Simulation summary

Compound	Symmetry	Case	Method	Remark	Result	expt.
trigonal InSb4Te7	P-3m1	-	r2SCAN+D3(BJ)	-	lattice constant a 4.287 Å; lattice constant c 24.16 Å; density 6.457 g/cm³; mean distance to the nearest neighbour 3.034 Å; shortest distance from Te to its first shell of neighbours 3.002 Å; longest distance from Te to its first shell of neighbours 3.173 Å	-
monoclinic AgCNS	-	+1.5% uniaxial deformation along [100]	DFT (r2SCAN)	-	lattice constant a 8.790 Å; lattice constant b 8.054 Å; lattice constant c 8.102 Å; density 3.855 g/cm³; mean distance to the nearest neighbour 1.526 Å; shortest distance from S to its first shell of neighbours 1.639 Å	AgCNS (C2/c): a = 8.792, b = 7.998, c = 8.207 Å (293 K, X-ray diffraction, on the paper's own axes); unstrained AgCNS (C2/c): density 3.746 g/cm³
orthorhombic CrFeIr2	Pmmm	+1% biaxial strain parallel to (001)	DFT (PBEsol)	doubtful	lattice constant a 2.676 Å; lattice constant b 3.644 Å; lattice constant c 5.289 Å; density 15.85 g/cm³; mean distance to the nearest neighbour 2.618 Å; shortest distance from Cr to its first shell of neighbours 2.618 Å	-
tetragonal SrZrSb	I4/mmm	+2.4% biaxial strain parallel to (001)	DFT (r2SCAN)	-	lattice constant a 4.598 Å; lattice constant c 17.37 Å; density 5.439 g/cm³; mean distance to the nearest neighbour 3.191 Å; shortest distance from Sb to its first shell of neighbours 3.100 Å; longest distance from Sb to its first shell of neighbours 3.627 Å	-
tetragonal Cs2SnCl2At2	I4/mmm	-	DFT (r2SCAN)	-	lattice constant a 5.645 Å; lattice constant c 19.40 Å; density 4.702 g/cm³; mean distance to the nearest neighbour 3.206 Å	-
HgCd2SSe2	Cm	-	hybrid DFT (HSE06)	-	lattice constant a 14.23 Å; lattice constant b 4.293 Å; lattice constant c 6.065 Å; density 6.098 g/cm³; mean distance to the nearest neighbour 2.591 Å; β of the conventional cell 115.2 °	-
NiAs-type PtSb	P6_3/mmc	-	DFT (r2SCAN)	-	lattice constant a 4.183 Å; lattice constant c 5.518 Å; density 12.59 g/cm³; mean distance to the nearest neighbour 2.770 Å	a = 4.13 Å (NiAs type, X-ray diffraction)
tetragonal Y2SeO6	I-42m	-1% biaxial strain parallel to (110)	DFT (r2SCAN)	-	lattice constant a 4.028 Å; lattice constant c 14.79 Å; density 4.883 g/cm³; mean distance to the nearest neighbour 1.913 Å; shortest distance from Y to its first shell of neighbours 2.257 Å; longest distance from Y to its first shell of neighbours 2.289 Å	-
CeCu2Si2	I4/mmm	at 4 GPa	DFT (r2SCAN)	-	lattice constant a 4.025 Å; lattice constant c 9.656 Å; density 6.867 g/cm³; mean distance to the nearest neighbour 2.496 Å; shortest distance from Cu to its first shell of neighbours 2.367 Å; longest distance from Cu to its first shell of neighbours 2.367 Å	CeCu2Si2 (ThCr2Si2 type, I4/mmm) at ambient pressure: a = 4.105, c = 9.933 Å
H4Hg2N2BrCl	Pmm2	+2.4% biaxial strain in the (001) plane	hybrid DFT (HSE06)	-	lattice constant a 4.615 Å; lattice constant b 7.029 Å; lattice constant c 5.176 Å; density 5.426 g/cm³; mean distance to the nearest neighbour 1.526 Å; shortest distance from H to its first shell of neighbours 1.024 Å	-
cubic Hf4Pt7Ge6	Im-3m	under 2.5 GPa	DFT (r2SCAN)	-	lattice constant a 8.241 Å; density 14.92 g/cm³; mean distance to the nearest neighbour 2.650 Å	-
trigonal V3CoNi2Si3	P3m1	-	DFT (r2SCAN)	-	lattice constant a 3.722 Å; lattice constant c 10.04 Å; density 5.699 g/cm³; mean distance to the nearest neighbour 2.315 Å	-